Computed values

hexagonal intermetallic CaZn5 (P6/mmm, No. 191)
functional: DFT (PBEsol)
average volume per atom: 16.8 Å³/atom

zinc-blende ZnSe (F-43m), +2.4% uniaxial strain along [110]
functional: DFT (PBE)
conduction-band effective mass: 0.09 m_0
measured: unstrained ZnSe (zincblende, F-43m): electron mass 0.145 m_e (300 K)

hexagonal ordered Mo0.5W0.5Co2 (P-6m2, No. 187)
functional: EAM (force field)
c44: 52.23 GPa
ν_H: 0.345
polycrystalline longitudinal sound velocity: 5.066 km s⁻¹
polycrystalline transverse sound velocity: 2.463 km s⁻¹
Debye temperature from elastic constants: 351.4 K

Ba2ZrTiO6 (P4/mmm)
functional: r2SCAN meta-GGA
calculated electronic band gap: 2.59 eV
measured: Ba2ZrTiO6 (alloy, Pm-3m): band gap 3.3 eV (diffuse reflectance)

monoclinic In3PAsSb (Cm, No. 8)
functional: DFT (PBE)
average volume per atom: 31.1 Å³/atom

trigonal Ge5Si (P3m1, No. 156)
functional: Tersoff (force field)
remark: without LO-TO splitting
maximum zone-center phonon frequency (no LO-TO splitting): 425 cm⁻¹

orthorhombic ordered Si0.5Ge0.5 (Pmma, No. 51), biaxially strained by +0.5% in the (001) plane
functional: DFT (PBE)
lowest zone-center optical phonon frequency (negative if imaginary): 97.92 cm⁻¹

ZrSiCSn (R3m)
functional: vdW-DF-C09
density of states within about 0.2 eV of the Fermi energy: 0.534 states/eV per atom
average v_F: 3.793 10⁵ m/s

trigonal intermetallic CoCu (P3m1, No. 156), at the lattice parameters of CoAl
functional: DFT (PBEsol)
mean distance to the closest neighbouring atom: 2.490 angstrom
⟨d_NN⟩ (Cu site, 12-fold coordination): 2.628 angstrom

tetragonal cadmium vanadium oxide CdV2O4 (I4_1/a, No. 88)
functional: PBE+U
unit cell dimension a: 6.313 angstrom
c: 8.725 angstrom

tetragonal ordered Sc0.8In0.2N (I4/m, No. 87), biaxially strained by -1% in the (001) plane
functional: HSE06 hybrid DFT
calculated minimum direct band gap: 2.478 eV

orthorhombic GeZrO4 (Cmmm, No. 65), under uniaxial strain of +1% in the [010] direction
functional: DFT (PBEsol)
lowest zone-center optical phonon frequency (negative if imaginary): 128.2 cm⁻¹
mean clamped-ion dielectric constant: 4.945
polarization-averaged long-wavelength refractive index: 2.224